## Zn₅Se₄S [R3m]
HSE06+D3 results
volume per atom: 21.6 Å3/atom

## GaNb₃Si [Cmmm]
r²SCAN results
volume per atom: 16.3 Å3/atom

## CuCr2O4 [I41/amd]
r2SCAN+U+rVV10 results
volume per atom: 10.1 Å3/atom
observed: volume 10.13 Å³/atom (295 K, diffraction)

## VSmSb₃ [Pbcm]
PBEsol results
volume per atom: 23.5 Å3/atom

## B1 MgS
r2SCAN+rVV10 results
volume per atom: 17.5 Å3/atom
observed: volume 17.61 Å³/atom (diffraction)

## chalcopyrite ZnGeP2 [I-42d]
r²SCAN results
volume per atom: 19.9 Å3/atom
observed: volume 20.05 Å³/atom (diffraction)

## LuRh3B2 [P6/mmm]
r²SCAN results
volume per atom: 12.9 Å3/atom

## anti-CdI2-type Ti₂O
r²SCAN results
volume per atom: 12.1 Å3/atom

## SnAu₂MgS₄ [P2]
r²SCAN results
volume per atom: 24.0 Å3/atom

## Zn₂NiBa [Cmcm]
r²SCAN results
volume per atom: 21.5 Å3/atom

## Ge₃C₆O₆N₂H₁₄ [P2₁2₁2]
HSE06+D3 results
volume per atom: 9.3 Å3/atom
observed: volume 9.65 Å³/atom (295 K, diffraction)

## KAsF₆ [R-3]
r²SCAN results
volume per atom: 13.8 Å3/atom
observed: volume 14.17 Å³/atom (291 K, diffraction)

## Ca2Si2AsP3 [Cmm2]
r²SCAN results
volume per atom: 24.4 Å3/atom

## FeB-type HfSi
PBEsol results
volume per atom: 16.7 Å3/atom
observed: volume 16.97 Å³/atom (diffraction)

## Fe₃HfB₂ [P6/mmm]
r²SCAN results
volume per atom: 10.5 Å3/atom

## W₃O₈ [Cmmm]
r²SCAN results
volume per atom: 11.4 Å3/atom